Calculated properties

With RPBE, we obtain for tetragonal Cd1 O2 S1 Ti1 in P4/mmm a formation energy of -1.75 eV per atom. With LDA, we obtain for trigonal Co1 Ni2 Pd1 in P3m1 (remark: doubtful: it includes the strain energy of another functional's geometry) a formation energy of 0.11 eV per atom. With GGA-PBEsol, we obtain for tetragonal Nb1 O8 Sc1 Si2 in I-4m2 (remark: doubtful: it includes the strain energy of another functional's geometry) a formation energy of -3.00 eV per atom. With GGA-PBEsol, we obtain for triclinic Ge1 In8 O16 Si1 in P-1 a formation energy of -1.68 eV per atom. Calculations on orthorhombic C4 Mo1 Nb1 W2 in Cmm2 with MACE-MPA-0 (machine-learned potential) yield a formation energy of -0.12 eV per atom. Calculations on orthorhombic Co1 Fe1 Mn1 Pt1 in Amm2 with GGA-PBEsol (remark: doubtful: it includes the strain energy of another functional's geometry) yield a formation energy of -0.02 eV per atom. Calculations on monoclinic C1 Na2 O7 Si1 Sn1 in P21/m with GGA-PBEsol yield a formation energy of -2.05 eV per atom. Calculations on Bi3TeSe2 in P-3m1 with LDA (remark: doubtful: it includes the strain energy of another functional's geometry) yield a formation energy of -0.22 eV per atom. With PET-MAD-S 1.6 (machine-learned potential), we obtain for PtGa2 in I4/mcm a formation energy of -0.50 eV per atom. Calculations on In2Ga4AlN7 in Imm2 with PET-OMat-S+D3(BJ) (machine-learned potential) yield a formation energy of -0.54 eV per atom. Calculations on monoclinic In1 Li1 Mo1 O4 in Cm with r²SCAN (remark: doubtful: it includes the strain energy of another functional's geometry) yield a formation energy of -1.92 eV per atom. Calculations on tetragonal As1 O6 Pb2 Sc1 in P4/mmm with r²SCAN (remark: doubtful: it includes the strain energy of another functional's geometry) yield a formation energy of -1.84 eV per atom. With r²SCAN, we obtain for monoclinic As1 Ga1 In4 Sb4 in Cm a formation energy of -0.26 eV per atom. Calculations on orthorhombic Fe1 Mg2 O8 V2 in Cmce with PBE+U yield a formation energy of -2.53 eV per atom. With LAK, we obtain for trigonal lithium aluminate (LiAlO2) in P3m1 (remark: doubtful: it includes the strain energy of another functional's geometry) a formation energy of -2.74 eV per atom. When LiAlO2 (P41212) is measured, the formation enthalpy is -1190 kJ/mol (298 K, Kubaschewski's thermochemical tables). With GGA-PBE, we obtain for tetragonal Ge1 O4 Ti1 in P-4m2 a formation energy of -2.13 eV per atom.